When Au2MnGeS4 (I-4) is calculated with PBEsol+SOC, the maximum spin magnetic moment on a single atom is 4.104 μB and the maximum absolute local orbital moment is 0.005 μB.

When Ta2Pd (P4/nmm) (+0.75% shear strain between [001] and [100]) is calculated with HSE06 hybrid DFT, the D(E) averaged from about 0.2 eV below to about 0.2 eV above E_F is 0.652 states/eV per atom, the total energy per atom referenced to zero strain is 0.304 meV/atom and the shear component of the stress tensor is 0.750 GPa.

We ran MACE-MPA-0+D3(BJ) (machine-learned potential) on TlGaSSe (R3m) and found that its lowest optical phonon frequency at Γ (imaginary shown as negative) is 20.13 cm⁻¹.

We ran r2SCAN+D3(BJ)-ATM on Mg2Sn3O8 (C2/m) (remark: doubtful: it includes the strain energy of another functional's geometry) and found that its ΔE_f is -2.16 eV per atom.

When Sn2Pb3S3Se2 (R-3m) is calculated with PET-MAD-S 1.6 (machine-learned potential), the lowest optical phonon frequency at Γ (imaginary shown as negative) is 23.56 cm⁻¹.

We ran MACE-MPA-0 (machine-learned potential) on WNbMoAl (P4mm) and found that its bulk modulus is 204 GPa.

When FeCo2Ni5 (P2/m) is calculated with PET-OMat-S (machine-learned potential), the v_t (polycrystal) is 3.205 km s⁻¹ and the Debye temperature from elastic constants is 479.9 K.

When V7Cr (I4/mmm) (+3% biaxial strain in the (001) plane) is calculated with r2SCAN meta-GGA, the lowest optical phonon frequency at Γ (imaginary shown as negative) is 143.1 cm⁻¹.

When V5Si (Cmmm) is calculated with r2SCAN meta-GGA, the cell parameter a is 4.074 Å, the lattice parameter b is 12.28 Å, the c is 3.123 Å, the density is 6.012 g cm⁻³, the mean nearest-neighbour (NN) spacing is 2.536 Å and the shortest V–neighbor distance in the first coordination shell is 2.504 Å.

We ran MGGAC on Co2Ni3Ag (P4/mmm) and found that its calculated electronic band gap is 0.00 eV.

When Ta2S5 (C2/m) is calculated with MACE-MPA-0 (machine-learned potential), the G_H is 14.16 GPa, the aggregate Young's modulus Y (VRH) is 37.00 GPa, the Poisson's ratio ν_H in the Hill approximation is 0.306, the longitudinal sound velocity v_l (polycrystalline) is 3.537 km s⁻¹, the v_t (polycrystal) is 1.869 km s⁻¹ and the Debye temperature from elastic constants is 198.9 K.

When YSc2AlN4 (R-3m) (-1.6% biaxial strain in the (10-10) plane) is calculated with r2SCAN+D3(BJ)-ATM, the total energy per atom referenced to zero strain is 8.272 meV/atom and the average in-plane stress (tensile positive) is -7.517 GPa.

We ran DFT (PBEsol) on InTiGa2 (P4/mmm) and found that its ΔE_f is -0.21 eV per atom.

When GeSi3 (Pmm2) is calculated with GFN1-xTB (tight binding), the mean atomic volume is 22.6 Å³ per atom.

We ran r2SCAN+rVV10 on Nb2OsNiSn2 (I-42d) and found that its calculated minimum direct energy gap is 0.679 eV.

When Au3Cu (Pm-3m) is measured, a = 3.985 Å (cP4). We ran r2SCAN meta-GGA on Au3Cu (Pm-3m) and found that its cell parameter a is 4.011 Å, its density is 16.84 g cm⁻³, its mean nearest-neighbour (NN) spacing is 2.836 Å, its shortest Cu–neighbor distance in the first coordination shell is 2.836 Å and its first-shell Cu bond distance (max.) is 2.836 Å.

We ran WC on PtGe2 (Pnnm) and found that its D(E) averaged from about 0.4 eV below to about 0.4 eV above E_F is 0.384 states/eV per atom.

When Ga5N4As (Imm2) is calculated with DFT (PBEsol), the D(E) averaged from about 0.2 eV below to about 0.2 eV above E_F is 0.087 states/eV per atom.

When FrAlS2 (C2/c) is calculated with MS1, the mean atomic volume is 33.5 Å³ per atom.

In experiments on LaAlO3 (perovskite, R-3c), the static permittivity is 26.4 (single crystal, capacitance). We ran r2SCAN+D3(BJ)-ATM on lanthanum aluminum oxide (Imma) and found that its static dielectric constant κ is 26.1.

When NaBiHf2O6 (R3) is calculated with DFT-LDA, the directionally averaged hole effective mass (harmonic mean) is 2.627 m0.

We ran DFT (PBEsol) on Ti5Si (R32) and found that its cell parameter a is 4.979 Å, its c is 13.20 Å, its density is 4.701 g cm⁻³ and its mean nearest-neighbour (NN) spacing is 2.705 Å.

When SnBiTe3 (R-3) is calculated with DFT-LDA, the stiffness matrix element C44 is 15.07 GPa and the Poisson's ratio ν_H in the Hill approximation is 0.279.

When B2 ruthenium monoaluminide (-3.6% uniaxial strain along [001], other dimensions held) is calculated with rev-vdW-DF2, the basal-plane resistivity scaling figure of merit (ρ_0λ) is 5.667 10⁻¹⁶ Ω m², the out-of-plane (c-axis) ρλ product is 5.080 10⁻¹⁶ Ω m², the total energy per atom referenced to zero strain is 19.61 meV/atom and the uniaxial stress (tension positive) is -13.62 GPa.

When VPd (Pmma) is calculated with MACE-MPA-0 (machine-learned potential), the ΔE_f is -0.17 eV per atom.

We ran DFT (PBEsol) on La3NAs2 (Immm) and found that its D(E) averaged from about 0.2 eV below to about 0.2 eV above E_F is 0.200 states/eV per atom, its G_H is 42.80 GPa, its aggregate Young's modulus Y (VRH) is 109.2 GPa, its Poisson's ratio ν_H in the Hill approximation is 0.275, its longitudinal sound velocity v_l (polycrystalline) is 4.616 km s⁻¹ and its v_t (polycrystal) is 2.571 km s⁻¹.

We ran optB88-vdW on YPt4Ag (F-43m) and found that its D(E) averaged from about 0.2 eV below to about 0.2 eV above E_F is 0.747 states/eV per atom.

We ran HSE06 hybrid DFT on Ga4PSb3 (R3m) (on the lattice of Ga4PAs3) (remark: doubtful) and found that its calculated minimum direct energy gap is 0.203 eV.

When SrPdCuGe2 (I-4m2) (at 16 GPa) is calculated with DFT-LDA, the D(E) averaged from about 0.2 eV below to about 0.2 eV above E_F is 0.443 states/eV per atom.

We ran PET-OMat-S (machine-learned potential) on Mo3WN4 (P-6m2) (-0.8% uniaxial strain along [11-20]) (remark: without LO-TO splitting) and found that its top zone-centre optical mode is 610 cm⁻¹.

When SrNiCuSi (P63mc) is calculated with WC, the calculated electronic band gap is 0.00 eV.

We ran DFT (PBEsol) on TaCu2 (Immm) (remark: without LO-TO splitting) and found that its top zone-centre optical mode is 215 cm⁻¹.